Simulation summary

When uranyl dibromide (Cmmm, orthorhombic) is calculated with DFT-HSE06, the computed minimum vertical gap between the valence and conduction bands is 3.13 eV.

We ran r2SCAN+rVV10 on WOSCl (C2/m, monoclinic) and found that its computed minimum vertical gap between the valence and conduction bands is 0.72 eV.

We ran DFT-HSE06 on KMgP (P6_3/mmc, hexagonal) and found that its computed minimum vertical gap between the valence and conduction bands is 1.78 eV and its mass per unit volume is 1.90 g/cm3.

We ran DFT-HSE06 on BiInTe3 (R-3m, rhombohedral) and found that its computed minimum vertical gap between the valence and conduction bands is 0.94 eV.

We ran DFT-HSE06 on CsSnBiAs2 (P3m1, trigonal) and found that its computed minimum vertical gap between the valence and conduction bands is 0.90 eV.

We ran DFT-r2SCAN on CsAgHg3O4 (P-421m) and found that its computed minimum vertical gap between the valence and conduction bands is 1.65 eV.

When RbNbO2 (P6_3/mmc, hexagonal) is calculated with DFT-HSE06, the computed minimum vertical gap between the valence and conduction bands is 2.19 eV.

We ran DFT-r2SCAN on strontium squarate (C2/m, monoclinic) and found that its computed minimum vertical gap between the valence and conduction bands is 3.06 eV.

When antifluorite disodium oxide is calculated with DFT-HSE06, the computed minimum vertical gap between the valence and conduction bands is 3.54 eV.

We ran DFT-HSE06 on ZrTi2S6 (P-31m, trigonal) and found that its computed minimum vertical gap between the valence and conduction bands is 1.61 eV.

We ran DFT-HSE06 on Na3BiO3 (I-43m) and found that its computed minimum vertical gap between the valence and conduction bands is 4.18 eV.

We ran DFT-HSE06 on ilmenite cadmium titanium oxide (R-3, rhombohedral) and found that its computed minimum vertical gap between the valence and conduction bands is 4.79 eV. Measurements on CdTiO3 (R-3) find a band gap of 4.0 eV (film, 151.04 nm, UV-Vis transmission).

We ran DFT-HSE06 on RhReAs2Te2 (P-1) and found that its computed minimum vertical gap between the valence and conduction bands is 0.32 eV and its computed band gap in the presence of spin-orbit coupling is 0.29 eV.

We ran DFT-HSE06 on Cs2PtP2 (Pmma, orthorhombic) and found that its computed minimum vertical gap between the valence and conduction bands is 1.84 eV.

We ran DFT-HSE06 on CaIrO3-type sodium magnesium trifluoride and found that its computed minimum vertical gap between the valence and conduction bands is 9.25 eV.

When (POBr3)(Br2)3 (P63) is calculated with DFT-HSE06, the computed minimum vertical gap between the valence and conduction bands is 3.03 eV.